Simulation summary

Formula	Symmetry	System	measured	Theory	Remark	Result
Tl2PbSnI6	P4/mmm	-	-	r2SCAN+rVV10	-	heat of formation -0.7 eV per atom
Cd4Mg2S3Se3	P3m1	-	-	GGA-PBEsol	-	calculated density 4.489 g/cm^3; mean distance to the closest neighbouring atom 2.534 angstrom; lattice parameter along the a axis 4.176 angstrom; unit cell dimension c 20.37 angstrom; ⟨dNN⟩ (Mg site, 4-fold coordination) 2.538 angstrom
LiC	Immm	+4.5% biaxial strain in the (001) plane, other dimensions held	unstrained LiC (Immm): highest zone-centre phonon = 1872 cm⁻¹ (powder, Raman at room temperature)	MACE-MPA-0 (machine-learned potential)	without LO-TO splitting	highest-frequency Γ mode without LO–TO splitting 1766 cm⁻¹
WZ AlAs	-	-	AlAs (zincblende, F-43m): smallest direct gap = 2.95 eV (300 K)	HSE	-	theoretical smallest valence-to-conduction band gap at the same k-point 2.393 eV
Pb2Cd2SnTe5	R3m	+1.5% biaxial strain in the (0001) plane, other dimensions held	-	PET-OMat-S (machine-learned potential)	-	E_strained − E_unstrained 3.416 meV atom⁻¹; mean in-plane normal stress in the tension-positive convention 1.052 GPa
LaScTa2O8	P2	-	-	r²SCAN	-	theoretical smallest valence-to-conduction band gap at the same k-point 4.573 eV
IrAl3	Pm-3m	-	-	r2SCAN+rVV10	-	density of states N(E) averaged over approximately EF ± 0.2 eV 0.249 states/eV per atom; average Fermi velocity 9.888 10⁵ m/s; G_Hill 76.03 GPa; Young's modulus E in the Hill approximation 199.2 GPa; Poisson's ratio νH in the Hill approximation 0.310; polycrystalline longitudinal sound velocity 5.865 km s⁻¹
VZr2CN2	Immm	-	-	GGA-PBE	-	volume 11 A^3/atom
HfNbTi2O8	P422	-	-	SevenNet-0 (machine-learned potential)	doubtful: the cells may differ in a second way, such as a distortion that only some of them made, so their differences needn't come from the stated change	volume 10 A^3/atom
wurtzite AlN	P63mc	+3% biaxial strain in the (0001) plane, other dimensions held	unstrained AlN (P63mc): electronic permittivity = 4.6	GGA-PBEsol	-	mean high-frequency relative permittivity 4.692
Cs2Cu2Cl3Br3	Cm	-0.8% uniaxial strain along [010]	-	GGA-PBEsol	doubtful	magnetic moment 0.2 μB per atom
Hf5Ni9As7	Amm2	-	-	GGA-PBE	-	lattice parameter along the a axis 3.832 angstrom; lattice constant b 25.35 angstrom; unit cell dimension c 6.351 angstrom
NbWS2Te2	P3m1	+1% uniaxial strain along [1-100]	-	r²SCAN	-	density of states N(E) averaged over approximately EF ± 0.2 eV 0.608 states/eV per atom
GeSn2	P-3m1	at 3 GPa	-	r²SCAN	-	theoretical energy gap 0.0 eV
Sn2Ge2SeTe3	Cm	-0.75% uniaxial strain along [001]	-	HSE06@PBE	-	theoretical smallest valence-to-conduction band gap at the same k-point 0.704 eV
CuPt-type InGaP2	-	+1.5% biaxial strain in the (0001) plane	-	GGA-PBE	-	lattice parameter along the a axis 4.114 angstrom; unit cell dimension c 19.79 angstrom; calculated density 4.234 g/cm^3; mean distance to the closest neighbouring atom 2.447 angstrom; smallest first-neighbour distance of indium 2.545 angstrom; distance from In to its farthest first-shell neighbor 2.579 angstrom
Ga4AsPN2	P-42m	-	-	PET-OMAD-S (machine-learned potential)	-	heat of formation -0.2 eV per atom
In3B2N5	R3m	-	-	GGA-PBE	-	theoretical smallest valence-to-conduction band gap at the same k-point 0.408 eV
antifluorite Mg2Ge	-	at 0.5 GPa	Mg2Ge (Fm-3m) at ambient pressure: electron mass = 0.18 m_e	r²SCAN	-	electron effective mass 0.24 m_e
K2SbNbO6	Fm-3m	-	-	GGA-PBEsol	-	G_Hill 120.0 GPa; Young's modulus E in the Hill approximation 294.3 GPa; elastic tensor component C11 395.5 GPa; elastic tensor component C12 70.92 GPa; elastic tensor component C44 97.90 GPa; Poisson's ratio νH in the Hill approximation 0.226
K2WCl6	Fm-3m	-	-	GGA-PBEsol	-	density of states N(E) averaged over approximately EF ± 0.2 eV 1.060 states/eV per atom
PbGeO2	-	2D sheet	-	GGA-PBE	-	electron effective mass 0.75 m_e
Sc3GaO6	R3	+1.5% biaxial strain in the (11-20) plane	-	PET-MAD-S 1.6 (machine-learned potential)	-	E_strained − E_unstrained 4.475 meV atom⁻¹; mean in-plane normal stress in the tension-positive convention 4.189 GPa
hexagonal diamond Si	P63/mmc	+1.5% biaxial strain in the (0001) plane	unstrained Si (4-layer polytype, P63/mmc): highest zone-centre phonon = 516 cm⁻¹ (powder, Raman at room temperature)	optB86b-vdW	without LO-TO splitting	highest-frequency Γ mode without LO–TO splitting 494 cm⁻¹
alpha2-Ti3Ga	-	-	-	WC	doubtful	density of states N(E) averaged over approximately EF ± 0.2 eV 0.775 states/eV per atom
InGa2PAs2	P3m1	-	-	r²SCAN	-	G_Hill 40.92 GPa; Young's modulus E in the Hill approximation 102.6 GPa; elastic tensor component C11 127.7 GPa; elastic tensor component C12 40.75 GPa; elastic tensor component C13 34.98 GPa
δ2-MoN	-	-	MoN (hexagonal): density = 9.18 g/cm³ (theoretical (full) density)	GGA-PBE	-	lattice parameter along the a axis 2.862 angstrom; unit cell dimension c 5.685 angstrom; calculated density 9.057 g/cm^3; mean distance to the closest neighbouring atom 2.179 angstrom; smallest first-neighbour distance of molybdenum 2.179 angstrom; distance from Mo to its farthest first-shell neighbor 2.179 angstrom
HfSiO4	Cmmm	-	HfSiO4 (amorphous): static permittivity = 15	GGA-PBE	-	low-frequency dielectric constant 25
rocksalt VC	-	-	-	SCAN	-	density of states N(E) averaged over approximately EF ± 0.2 eV 0.535 states/eV per atom; average Fermi velocity 4.916 10⁵ m/s
CoPd3Ge2	Amm2	-	-	r²SCAN	-	volume 15 A^3/atom
body-centered cubic Nb	-	-	-	PBE+SOC	-	density of states N(E) averaged over approximately EF ± 0.2 eV 1.539 states/eV per atom; average Fermi velocity 5.501 10⁵ m/s
MoRu2Al	Fm-3m	at 9 GPa	-	r2SCAN+rVV10	-	volume 14 A^3/atom